DFT results

PbS4Zn3 (R3m, no. 160) was studied in DFT (PBEsol), where its density equals 4.988 g cm⁻³, its average nearest-neighbor distance equals 2.378 Å, its cell parameter a equals 3.845 Å, its lattice parameter c equals 41.47 Å and its average Zn-site bond length (4 nearest neighbors) equals 2.337 Å. Within DFT (PBE), MnO6SnSr2 (P4/mmm, no. 123) (remark: not the ground state) is found to have a magnetization M of 0.30 Bohr magnetons per atom. Within DFT (PBEsol), Fe3Ni8Pt (Pmmm, no. 47) (+3% equibiaxial strain in (001), other strain components zero) is found to have a magnetization M of 1.18 Bohr magnetons per atom. BaSrHfTiO6 (Pmmm) was studied in MACE-MPA-0+D3(BJ) (machine-learned potential) (remark: without LO-TO splitting), where its ω_max(Γ) equals 774 cm⁻¹. Within PET-OMAD-S (machine-learned potential), Br3CsPb (Amm2, no. 38) is found to have a formation enthalpy of -1.41 eV atom⁻¹. Within DFT (PBE), Al4C4Zr (P-3m1, no. 164) is found to have a density of states N(E) averaged over approximately EF ± 0.4 eV of 0.121 states/eV per atom. Within PET-OMat-S (machine-learned potential), CaO6SrTiZr (P4/n, no. 85) (uniaxial strain ∥ [110]: +1.2%) is found to have a V/N of 12.9 Å^3/atom. Experimentally, unstrained NTi (Fm-3m) has a volume of 9.49 Å³/atom (diffraction). NTi (biaxially strained by +1% in the (110) plane) was studied in DFT (PBE), where its V/N equals 9.8 Å^3/atom. Within MS2, cubic perovskite CdF3K is found to have a calculated electronic band gap of 3.29 eV. CuH3Zn (Pm-3m, no. 221) was studied in DFT (PBE), where its V/N equals 8.7 Å^3/atom. CdZn2S2Te (P3m1) (-0.5% biaxial strain in the (11-20) plane) was studied in Stillinger-Weber (force field), where its V/N equals 24.0 Å^3/atom. Within DFT (PBE), Hg3MgO4 (P3m1, no. 156) is found to have a V/N of 16.7 Å^3/atom. AlAs2Ga2N (P3m1, no. 156) was studied in SCAN, where its density of states N(E) averaged over approximately EF ± 0.2 eV equals 0.093 states/eV per atom. Within HSE06@PBE, In3Ga2BN6 (P3m1) (at 5 GPa) is found to have a calculated min. direct gap of 1.249 eV. AlNi2O4 (Fd-3m, no. 227) was studied in MACE-MPA-0 (machine-learned potential), where its V/N equals 9.9 Å^3/atom. Within DFT (r2SCAN), AlBN4Y2 (Pmm2, no. 25) (remark: doubtful: the gap is so narrow that the bands may be crossed or inverted) is found to have a calculated min. direct gap of 0.321 eV. Within vdW-DF-cx, L12 PtNi3 (Pm-3m) is found to have a calculated electronic band gap of 0.00 eV. Pb2Se3Sn (P-3m1, no. 164) was studied in RPBE, where its elastic stiffness coefficient c33 equals 67.75 GPa, its elastic stiffness coefficient c44 equals 36.24 GPa, its Hill-averaged Poisson ratio equals 0.250, its polycrystalline longitudinal sound velocity equals 3.382 km s⁻¹, its speed of sound (shear waves, polycrystal) equals 1.953 km s⁻¹ and its elastic-constant Debye temperature TD equals 206.2 K. Within PET-MAD-S 1.6 (machine-learned potential), Ge3N8Si3 (Imm2, no. 44) (biaxially strained by -1.5% in the (001) plane) is found to have a V/N of 8.9 Å^3/atom. Within DFT (PBEsol), BaO12Sb4Sr (P2/m, no. 10) (uniaxial strain ∥ [100]: +1.5%) is found to have an effective mass of electrons of 0.41 m_0. Se5Ta2Te3W2 (P3m1, no. 156) (biaxially strained by +3% in the (0001) plane) was studied in DFT-LDA, where its calculated electronic band gap equals 0.00 eV. Within DFT (PBEsol), Br2HMgRb (Pmmm, no. 47) is found to have a V/N of 23.9 Å^3/atom. Within GFN1-xTB (tight binding), MoS8W3 (P-6m2, no. 187) (at a pressure of 4 GPa) is found to have a V/N of 16.2 Å^3/atom. CdI2-type HfS2 was studied in HSEsol, where its calculated min. direct gap equals 2.609 eV.